Simulation summary

| Compound | Symmetry | Case | Functional | Remark | Calculated direct band gap [eV] | experiment |
|---|---|---|---|---|---|---|
| 4H-germanium(0001) surface | - | 13.2 Å slab, dangling bonds saturated with H | HSE06 | - | 0.948 | - |
| GeSiO4 | P21/c | (001) surface, 9.4 Å film | revPBE+D3(BJ) | - | 2.637 | - |
| SiO2 | - | (0001) film, about 7 Å thick | HSE06@PBE | - | 5.562 | - |
| NaBaP (sodium barium phosphide) | P-62m | (10-10) slab, 6.8 Å thick film | HSE06@PBE | - | 1.114 | - |
| ordered Sn$_{0.5}$Ge$_{0.5}$S | Pmc2$_{1}$ | - | PBE0@PBE | - | 2.140 | - |
| Cu2GaAlO4 | Pnnm | (001) surface, 5.8 Å film | PBEsol | - | 1.156 | - |
| CaCdGeP2 | P63mc | (11-20) surface, 7.9 Å film | PBE0+D3(BJ)-ATM | doubtful: the step to a band edge, which was taken from another method's bands, may not hold here | 1.033 | - |
| monoclinic ordered BiSbS₀.₅Te₀.₅Se₂ | #6 | 2D slab, 1 layer | HSE06@PBE | - | 1.479 | - |
| Bi$_{2}$Sb$_{2}$Se$_{3}$Te$_{3}$ | Pm | sheet, 2 layers thick | HSE06@PBE | - | 0.668 | - |
| c-boron nitride | - | - | HSE06@PBE | - | 10.61 | BN (hexagonal (h-BN), P63/mmc): smallest direct gap 6.4 eV (film, 300 K, photocurrent spectroscopy) |
| rock-salt cesium chloride | Fm-3m | - | HSE06 | - | 6.380 | CsCl (Pm-3m): band gap 8.3 eV |
| zirconium(IV) sulfide | P6$_{3}$mc | sheet, 2 layers thick | PBE | - | 1.629 | - |
| 2H-aluminium phosphide(11-20) surface | - | 7.7 Å thick film | r2SCAN+D3(BJ) | - | 2.201 | bulk AlP (zincblende, F-43m): smallest direct gap 3.62 eV (300 K, excitonic gap, photoluminescence) |
| zinc telluride | - | (10-10) film, thickness of about 7 Å, with substitution of the outermost Te by Se | PBE+D3(BJ) | - | 1.893 | - |
| hafnium orthosilicate | Cmmm | - | HSE06@PBE | - | 3.819 | - |
| wurtzite zinc(II) sulfide(11-20) surface | - | 3.8 Å thick film | PBE | - | 3.113 | bulk ZnS (2H, P63mc): band gap 3.91 eV (2 K, gap at Gamma) |